DFT results

PET-MAD-S 1.6 (machine-learned potential) predicts that rutile hafnium(IV) oxide (P42/mnm, #136) has a volume of 13 Å³ per atom. Measurements on HfO2 (P21/c) find a volume of 11.53 Å³/atom (diffraction).
DFT-PBEsol predicts that trigonal CsYTe2 (P-3m1, #164) has a volume of 38 Å³ per atom.
PET-MAD-S 1.6 (machine-learned potential) gives half-Heusler ScPtSb (F-43m, #216) a volume of 21 Å³ per atom.
PET-OMAD-S (machine-learned potential) predicts that orthorhombic Ga3PAsBi (Imm2, #44) has a volume of 24 Å³ per atom.
DFT-PBEsol predicts that trigonal LaScNi2Ga2 (P-3m1, #164) has a volume of 18 Å³ per atom.
DFT-r2SCAN predicts that tetragonal SrCa3Zn2 (P4mm, #99) has a volume of 32 Å³ per atom.
DFT-r2SCAN predicts that tetragonal HfZrMoRh (P4mm, #99) has a volume of 18 Å³ per atom.
DFT-HSE06 predicts that cubic Cs2NaIrO6 (Fm-3m, #225) has a volume of 17 Å³ per atom.
DFT-PBEsol gives tetragonal Ti2Ni (I4/mmm, #139) ((001) in-plane biaxial strain of +2.4%) a volume of 14 Å³ per atom. Measurements on unstrained Ti2Ni (Fd-3m) find a volume of 15.11 Å³/atom (diffraction).
DFT-r2SCAN predicts that monoclinic InGa3P2As2 (Pm, #6) has a volume of 23 Å³ per atom.
PET-OMat-S (machine-learned potential) predicts that cubic V6WSn (Pm-3, #200) has a volume of 15 Å³ per atom.
vdW-DF2 gives tetragonal TaTi2W3 (P4/mmm, #123) a volume of 17 Å³ per atom.